Calculated properties

## BaCo₄O₁₂Ra₃ (Pmm2), pH: 14
a Pourbaix diagram (r²SCAN+U, with tabulated energies of ions and oxides) results
thermodynamic driving force for aqueous decomposition at pH 14 and a potential of 1.6 V: 0.08 eV/atom
proportion of atoms other than O and H forming aqueous or gaseous species at 1.6 V and pH 14: 50 %
Pilling–Bedworth ratio for the O-containing solids formed at pH 14 and 1.6 V: 0.4